With PW91, we obtain for SnGeTe2 in Cm a formation energy of -0.18 eV per atom.

Calculations on KBiHf2O6 in Fm-3m with PBEsol yield a formation energy of -2.65 eV per atom.

With rVV10, we obtain for ZnGeO2 in P4/nmm a formation energy of -1.18 eV per atom.

With AM05, we obtain for SrMgTe2 in P4/mmm a formation energy of -1.12 eV per atom.

With PBE, we obtain for CuAu-ordered Ga2AsSb a formation energy of -0.23 eV per atom.

With MS2, we obtain for Cs2PtC2 in P-3m1 a formation energy of -0.01 eV per atom.

Calculations on AuScO3 in C2/c with PBEsol yield a formation energy of -1.82 eV per atom.

Calculations on Ba3ZrSn2O9 in P4/mmm with PBE yield a formation energy of -2.58 eV per atom.

Calculations on Cd4S3Te in R-3m with r2SCAN yield a formation energy of -0.62 eV per atom.

With WC, we obtain for FeCu in P4/mmm a formation energy of 0.08 eV per atom. Measurements on FeCu (alloy, Fm-3m) find a formation enthalpy of 25.99 kJ/mol (DSC heat of decomposition into Fe and Cu).

With SCAN, we obtain for Cu2ZnTiSe4 in I-42m (remark: doubtful: it includes the strain energy of another functional's geometry) a formation energy of -0.66 eV per atom.

Calculations on Ir2CoNiSi4 in Pm with MACE-MPA-0 (machine-learned potential) yield a formation energy of -0.61 eV per atom.

Calculations on LaOBiSe2 in P4/nmm with SevenNet-l3i5+D3(BJ) (machine-learned potential) yield a formation energy of -1.78 eV per atom.

Calculations on thallium arsenic selenide (Tl3AsSe3) in R3m with PBEsol yield a formation energy of -0.26 eV per atom.

Calculations on Pt2Pd4Ge2Si in Pm with PBE yield a formation energy of -0.54 eV per atom.

With LDA, we obtain for Ge3S2Se in P2/m a formation energy of -0.29 eV per atom.